Calculations on HfZrS₂Se₂ (P3̄m1) ((0001)-plane biaxial strain: +2%, cell clamped out of plane) with PET-OMAD-S+D3(BJ) (machine-learned potential) yield a lowest optical phonon frequency at Γ (imaginary shown as negative) of 30.60 cm-1. With PET-OMat-S+D3(BJ) (machine-learned potential), we obtain for CuPt-ordered GaAlAs2 (R3m) (-0.75% uniaxial strain along [0001]) (remark: without LO-TO splitting) a highest Γ-point phonon frequency of 366 cm-1. Calculations on HfZrGeSiO8 (P-1) with LDA yield a ρ of 6.637 g/cm³, an avg. NN distance rNN of 1.859 Å, an a-axis length of 4.578 Å, a b of 5.450 Å, a c-axis lattice parameter of 5.455 Å and a ⟨dNN⟩ (Zr site, 6-fold coordination) of 2.061 Å. With r2SCAN+rVV10, we obtain for SnGeSeTe (Pmc2₁) (+1% isotropic strain within the (100) plane) an a-axis length of 4.109 Å, a b of 4.624 Å, a c-axis lattice parameter of 11.91 Å, a ρ of 5.838 g/cm³, an avg. NN distance rNN of 2.648 Å and a minimum first-shell coordination distance d_min of Se of 2.520 Å. With PET-OMat-S (machine-learned potential), we obtain for Ti₃Mo₃Cu₇ (R3m) a V/N of 14 Å^3/atom. Calculations on KNbO₃ (potassium metaniobate) (Pm3̄m) with vdW-DF-C09 yield an electron effective mass of 0.37 m0. As measured, BaZrO3 (cubic perovskite, Pm-3m) at ambient pressure has a highest zone-centre phonon of 516 cm⁻¹ (single crystal, infrared reflectivity with Kramers-Kronig analysis). Calculations on cubic BaZrO3 (Pm-3m) (at 4 GPa) with r2SCAN (remark: without LO-TO splitting) yield a highest Γ-point phonon frequency of 526 cm-1. With PBEsol, we obtain for ordered Si₀.₅Ge₀.₅ (P6₃/mmc) a Fermi-surface average of vF of 11.67 10⁵ m/s and a relative energy E_rel (reference: P3m1 structure) of 258.4 meV per atom.